Calculated properties

1. CuBeAs [P63/mmc]: DFT (PBEsol) volume 13 Å³/atom
2. tetragonal In2TeS [P4/mbm, #127]: PET-MAD-S 1.6 (machine-learned potential) volume 30 Å³/atom
3. tetragonal InY2AlN4 [P-4m2, #115], uniaxial strain ∥ [100]: -0.5%: DFT (PBE) volume 15 Å³/atom
4. tetragonal BaCaTi2O6 [P4/mmm, #123], uniaxial strain ∥ [110]: -0.5%: DFT (r2SCAN) volume 12 Å³/atom
5. Ga2HfZrP4F2 [Imm2], at 8 GPa: PET-OMAD-S+D3(BJ) (machine-learned potential) volume 15 Å³/atom
6. tetragonal La2LuAlO6 [P4/mmm, #123]: DFT (PBE) volume 13 Å³/atom
7. tetragonal Cd3Mg3P4 [P-42m, #111]: PET-OMat-S (machine-learned potential) volume 23 Å³/atom
8. W2RuFe3 [Ama2], -1% biaxial strain in the (010) plane: DFT (PBEsol) volume 12 Å³/atom
9. trigonal Pb4C3Ge [P3m1, #156]: rev-vdW-DF2 volume 22 Å³/atom
10. cubic NiFe [Pm-3m, #221]: EAM (force field) volume 11 Å³/atom; vs experimental value: NiFe (P4/mmm): volume 11.49 Å³/atom (diffraction)
11. NbP [P-6m2]: r2SCAN+SOC volume 16 Å³/atom
12. tetragonal CdVO2S [P4/mmm, #123]: DFT (PBE) volume 14 Å³/atom